DFT results

BiTaO4 (I41/amd), on the lattice of BiVO4; HSE06; theoretical smallest direct gap: 4.236 eV; vs measured: unstrained BiTaO4 (P-1): band gap = 3.06 eV (powder, UV-vis diffuse reflectance)
PdPtNi2Ge2 (P4mm); PBEsol (remark: without LO-TO splitting); highest zone-center phonon: 291 cm⁻¹
BaTe (R3m); AM05; volume: 42.7 Å³ per atom; vs measured: BaTe (Fm-3m): volume = 42.62 Å³/atom (diffraction)
tetragonal HfNbInAl (P4mm); PET-OMat-S (machine-learned potential); lowest optical phonon at the zone centre (negative if imaginary): 82.21 cm⁻¹